First-principles data

Q: What does HSE06 give for monoclinic Cs2Ba2TeO6 (space group C2/m, #12)?
A: The calculated direct gap Eg^dir is 3.67 eV, the calculated E_gap with SO coupling is 3.67 eV and the calculated Eg^dir (with SOC) is 3.67 eV.

Q: What does HSE06 give for KIrZnH6 (space group P312)?
A: The calculated direct gap Eg^dir is 4.53 eV, the calculated E_gap with SO coupling is 3.57 eV and the calculated Eg^dir (with SOC) is 4.07 eV.

Task: estimate the r2SCAN result for rhombohedral Pu4ZrO10 (plutonium zirconium oxide) (space group R-3m, #166).
Answer: calculated direct gap Eg^dir 1.19 eV

Task: estimate the HSE06 result for triclinic C12H13F3N2O5 (space group P1, #1).
Answer: calculated direct gap Eg^dir 3.23 eV and calculated E_gap with SO coupling 3.23 eV

Q: What does HSE06 give for SiO2 (space group C2/m)?
A: The calculated direct gap Eg^dir is 7.35 eV and the calculated E_gap with SO coupling is 7.35 eV.
Experimentally, SiO2 (P42/mnm) has an optical gap of 8.75 eV (single crystal, 290 K, optical absorption threshold). Experimentally, SiO2 (phase not stated) has a band gap of 8.95 eV.

Q: What does r2SCAN+rVV10 give for monoclinic C14H14N8S4 (space group P2_1/c, #14)?
A: The calculated direct gap Eg^dir is 2.17 eV.

Q: What does HSE06 give for rhombohedral CaAg2HgCl6 (calcium silver mercury chloride) (space group R3, #146)?
A: The calculated direct gap Eg^dir is 2.89 eV, the calculated E_gap with SO coupling is 2.84 eV and the calculated Eg^dir (with SOC) is 2.84 eV.

Q: What does HSE06 give for rhombohedral K2Cd(SeO3)2 (space group R-3m, #166)?
A: The calculated direct gap Eg^dir is 5.68 eV and the calculated E_gap with SO coupling is 5.47 eV.
When it is measured, the band gap is 4.77 eV (powder, UV-vis diffuse reflectance).

Task: estimate the HSE06 result for monoclinic ordered Mg0.5Cd0.5S (space group C2/m, #12).
Answer: calculated direct gap Eg^dir 2.25 eV and calculated E_gap with SO coupling 1.98 eV

Q: What does HSE06 give for Ru2HfSi (space group Fm-3m)?
A: The calculated direct gap Eg^dir is 0.91 eV, the calculated E_gap with SO coupling is 0.80 eV and the calculated Eg^dir (with SOC) is 0.86 eV.

Q: What does GW (G0W0@r2SCAN) give for tetragonal ordered Mg0.2Cd0.8Te (space group I-4m2, #119)?
A: The calculated direct gap Eg^dir is 2.13 eV, the quasiparticle renormalization factor Z at the VBM is 0.78, the spectral weight of the quasiparticle peak at the CBM is 0.80, the calculated E_gap with SO coupling is 1.87 eV and the calculated Eg^dir (with SOC) is 1.87 eV.

Q: What does HSE06 give for Ce2UNpN6 (space group P21/c)?
A: The calculated direct gap Eg^dir is 1.04 eV.

Q: What does HSE06 give for BaSrPI (space group R3m)?
A: The calculated direct gap Eg^dir is 2.13 eV, the calculated E_gap with SO coupling is 2.09 eV and the calculated Eg^dir (with SOC) is 2.12 eV.

Q: What does GW (G0W0@r2SCAN) give for monoclinic Sr2ScNbO6 (strontium scandium niobium oxide) (space group C2/m, #12)?
A: The calculated direct gap Eg^dir is 5.10 eV, the quasiparticle renormalization factor Z at the VBM is 0.76, the spectral weight of the quasiparticle peak at the CBM is 0.80, the calculated E_gap with SO coupling is 5.03 eV and the calculated Eg^dir (with SOC) is 5.10 eV.

Task: estimate the HSE06 result for BaAcPSe (space group R3m).
Answer: calculated direct gap Eg^dir 1.65 eV, calculated E_gap with SO coupling 1.51 eV and calculated Eg^dir (with SOC) 1.57 eV

Q: What does r2SCAN+rVV10 give for Rb4TlI5 (space group Immm)?
A: The calculated direct gap Eg^dir is 3.77 eV and the calculated E_gap with SO coupling is 3.18 eV.

Task: estimate the HSE06 result for monoclinic Na5UTe5 (sodium uranium telluride) (space group C2/m, #12).
Answer: calculated direct gap Eg^dir 1.08 eV

Q: What does HSE06 give for orthorhombic Ba3AlP3 (barium aluminum phosphide) (space group Pnma, #62)?
A: The calculated direct gap Eg^dir is 1.13 eV and the calculated E_gap with SO coupling is 1.12 eV.

Q: What does HSE06 give for InVTe3 (space group P21/m)?
A: The calculated direct gap Eg^dir is 0.81 eV.

Q: What does HSE06 give for cubic Ti-Tc-Rh-Sn compound TiTcRhSn (space group F-43m, #216)?
A: The calculated direct gap Eg^dir is 0.51 eV, the calculated E_gap with SO coupling is 0.43 eV and the calculated Eg^dir (with SOC) is 0.51 eV.

Q: What does HSE06 give for Al2(B3O7)(OH) (space group Pnma)?
A: The calculated direct gap Eg^dir is 7.26 eV and the calculated E_gap with SO coupling is 7.26 eV.

Q: What does HSE06 give for monoclinic K2In2Sb2O (space group C2/m, #12)?
A: The calculated direct gap Eg^dir is 1.16 eV, the calculated E_gap with SO coupling is 0.98 eV and the calculated Eg^dir (with SOC) is 1.10 eV.

Task: estimate the HSE06 result for KCe2S4 (space group Fd-3m).
Answer: calculated direct gap Eg^dir 1.15 eV

Q: What does HSE06 give for trigonal AcCoIO6 (space group P312, #149)?
A: The calculated direct gap Eg^dir is 2.98 eV and the calculated E_gap with SO coupling is 2.98 eV.